Simulation summary

Q: What does HSE06 hybrid DFT give for Au_W in WO₃ (P4̄2₁m, tetragonal) (25% Au) (remark: doubtful: the moment doesn't fit the electron count, so bands are partly filled on this k-mesh)?
A: The calculated gap between filled and empty levels is 0.000 eV, the net spin moment of the cell is 0.500 μB and the largest spin moment on one atom is 0.189 μB.

Q: What does r2SCAN meta-GGA give for an IrB₂(100) slab (Pmmn, orthorhombic) (6.3 Å film)?
A: The mean distance to the nearest neighbour is 1.864 Å, the distance between the film's outermost nuclei is 4.554 Å and the shortest distance between two atoms is 1.718 Å.

Q: What does GGA-PBEsol give for NaGaCl₄ (P2₁2₁2₁, orthorhombic)?
A: The energy of formation is -1.4 eV per atom.

Task: estimate the DFT-LDA result for Ti3Ga (Pm-3m).
Answer: density of states within about 0.2 eV of the Fermi level 0.982 states/eV per atom

Task: estimate the r2SCAN meta-GGA result for Cr_Pt (next to 1 S, 2 Se and 3 Te) in Pt₂S₂SeTe (Cm, monoclinic) (1 in 12).
Answer: density of states within about 0.4 eV of the Fermi level 0.166 states/eV per atom, spin polarisation near the Fermi level 4.63 %, net spin moment of the cell 2.946 μB and largest spin moment on one atom 2.933 μB

Q: What does SCAN give for Vac_Mo⁰ in Zr₂MoGe₆ (C222, orthorhombic) (36-atom cell, from the pure elements) (remark: doubtful: it includes the strain energy of another functional's geometry)?
A: The defect formation energy is 2.5 eV.

Task: estimate the r2SCAN meta-GGA result for YSc₃Sb₃Te (Amm2, orthorhombic).
Answer: volume 27 Å³ per atom

Q: What does DD-r2SCANH give for Cr_Ag in delafossite AgAlO₂ (R3̄m, rhombohedral) (14.3% Cr)?
A: The calculated widest gap near the Fermi level is 1.762 eV, the calculated gap between filled and empty levels is 1.762 eV, the net spin moment of the cell is 5 μB and the largest spin moment on one atom is 3.535 μB.
Experimentally, undoped AgAlO2 (3-layer polytype, R-3m) has a band gap of 3.2 eV (powder, diffuse reflectance).

Task: estimate the DFT-LDA result for a β-KBH₄(100) slab (4.6 Å film).
Answer: ionization potential 6.8 eV

Task: estimate the MACE-MPA-0 (machine-learned potential) result for a Ca₂Ni₂GaC(100) slab (Immm, orthorhombic) (8.0 Å film).
Answer: surface energy 1.1 J/m²

Q: What does GGA-PBEsol give for Ta3Mn (P4/mmm)?
A: The density of states within about 0.4 eV of the Fermi level is 0.725 states/eV per atom.

Task: estimate the GGA-PBEsol result for SrCa₂Ga₂ (I4/mmm, tetragonal).
Answer: volume 30 Å³ per atom

Task: estimate the PBE0 result for α-AgGaO2 (R-3m).
Answer: calculated widest gap near the Fermi level 2.748 eV and calculated gap between filled and empty levels 2.748 eV
Experiment gives it a band gap of 2.5 eV (3-layer polytype, powder, diffuse reflectance).

Task: estimate the GGA-PBEsol result for CoIn2 (I4/mcm) (remark: without LO-TO splitting).
Answer: top optical phonon 239 cm⁻¹

Task: estimate the HSE06 hybrid DFT result for a Ba₄SiGe(112̄0) slab (R3̄m, rhombohedral) (11.1 Å film).
Answer: electron affinity 2.2 eV

Q: What does HSE06 hybrid DFT give for a neutral C interstitial in BaFe2Al9 (P6/mmm) (24-atom cell, from the pure elements) (remark: doubtful: it includes the strain energy of another functional's geometry)?
A: The defect formation energy is 2.2 eV.

Q: What does GGA-PBEsol give for P_B in Ru₇B₃ (P6₃mc, hexagonal) (8.33% P)?
A: The density of states within about 0.4 eV of the Fermi level is 0.879 states/eV per atom.

Q: What does MACE-MPA-0 (machine-learned potential) give for LiZrCu₃Au (R3m, rhombohedral)?
A: The volume is 15 Å³ per atom.

Q: What does GGA-PBEsol give for Ba₄SO₃ (P4̄3m, cubic)?
A: The energy of formation is -2.3 eV per atom.

Task: estimate the HSE06 hybrid DFT result for a 2D slab of TaMoS₂Te₂.
Answer: density of states within about 0.4 eV of the Fermi level 0.397 states/eV per atom

Q: What does GGA-PBEsol give for the (0001) surface of Fe3As (P63/mmc) (8.4 Å film)?
A: The work function is 4.7 eV.

Task: estimate the r2SCAN+SOC result for Vac_Ge⁰ (next to 1 C) in Ge₃SiC (C2/m, monoclinic) (30-atom cell).
Answer: density of states within about 0.4 eV of the Fermi level 0.190 states/eV per atom

Q: What does HSE06 hybrid DFT give for Hf₂Se₃ (P3̄1c, trigonal)?
A: The density of states within about 0.4 eV of the Fermi level is 0.303 states/eV per atom.

Task: estimate the r2SCAN meta-GGA result for Lu₄Te₃SO₃ (C2, monoclinic) (remark: doubtful: the k-mesh, or the interpolation on it, may be too coarse).
Answer: onset of strong absorption (10 per μm) 1.007 eV, reflectance at 589 nm 16.41 %, refractive index at 589 nm 2.143 and extinction coefficient at 589 nm 0.614